First-principles data

rhombohedral chromium vanadium oxide CrVO3 (R32, no. 155) by r2SCAN+U -> density 5.04 g/cm³, energy above competing phases 13 meV/atom
triclinic Ba7Sb2Te4 (P1, no. 1) by r2SCAN+rVV10 -> theoretical least direct gap 1.60 eV
orthorhombic Os-Ir compound Os3Ir (012) surface (Pmmn, no. 59) by r²SCAN -> surface energy 3.47 J/m²
tetragonal ZnCuLiSiS4 (I-4, no. 82) by HSE06 -> theoretical band gap 3.58 eV
triclinic K6Pt2H2S3O12SeCl4 (P1, no. 1) by r²SCAN -> formation energy -1.54 eV per atom
trigonal lanthanum copper telluride LaCuTe2 (P3m1, no. 156) by r2SCAN+rVV10 -> theoretical band gap 1.02 eV
monoclinic Zr14O3N13 (001) surface (Pm, no. 6) by PBEsol -> surface energy 0.12 J/m²
CuPd7O12 (P2/m) by r²SCAN -> magnetic moment 0.03 μB per atom
triclinic ZrU2O4Cl8 (P-1, no. 2) by r²SCAN -> bulk modulus 18 GPa
monoclinic manganese cobalt silicide MnCoSi2 (P2_1, no. 4), H in an interstitial position by r²SCAN -> binding energy of one added H atom -0.60 eV, volume that one added H atom takes up 1.5 Å³, change of the cell's net moment with one H atom added -1.04 μB, net moment lost on adding one H atom 1.04 μB
trigonal lead bismuth telluride PbBiTe4 (P-3m1, no. 164) by r2SCAN+rVV10 -> magnetic moment 0.00 μB per atom
Pd10AgAu5In2Sn2 (C2/m) by r²SCAN -> bulk modulus 154 GPa
parawollastonite (CaSiO3) (P21/c) by r²SCAN -> magnetic moment 0.00 μB per atom
Rb2ClF·2H2O (Pmm2) by r²SCAN -> formation energy -1.62 eV per atom
A15 IrNb3 (310) surface by r²SCAN -> work function 4.06 eV
monoclinic silver cadmium aluminum telluride AgCdAlTe3 (Cm, no. 8) by the study of doping limits (r2SCAN+rVV10, against HSE06's band edges) -> n-type doping limit below the conduction-band bottom 0.61 eV, p-type doping limit above the valence-band top 0.02 eV
triclinic nickel indium vanadium oxide NiIn5V6O24 (P-1, no. 2) by r2SCAN+U -> density 4.64 g/cm³, energy above competing phases 30 meV/atom
triclinic calcium copper chloride Ca2CuCl5 (001) surface (P-1, no. 2) by r2SCAN+rVV10 -> surface energy 0.11 J/m²
monoclinic sodium tantalum gallium phosphide Na10TaGaP6 (Pc, no. 7) by r²SCAN -> formation energy -0.61 eV per atom
orthorhombic Al6Ag2AsP3S4 (Pmc2_1, no. 26) by r²SCAN -> magnetic moment 0.00 μB per atom
monoclinic yttrium magnesium silicide Y4Mg3Si2 (001) surface (P2/m, no. 10) by r²SCAN -> surface energy 0.90 J/m²
monoclinic VSbO4 (P2_1/m, no. 11) by r2SCAN+D4 -> magnetic moment 0.00 μB per atom
cubic LiSiB (110) surface (F-43m, no. 216) by r²SCAN -> surface energy 1.75 J/m²
scheelite-type MoPbO4 by r2SCAN+rVV10 -> volume 14.7 Å³ per atom; vs measured: volume = 14.88 Å³/atom (diffraction)